Calculated properties

Experimentally, TiPdGe (P-62m) has a volume of 15.52 Å³/atom (293 K, diffraction). When half-Heusler TiPdGe is calculated with rSCAN, the mean atomic volume is 17 Å³/atom.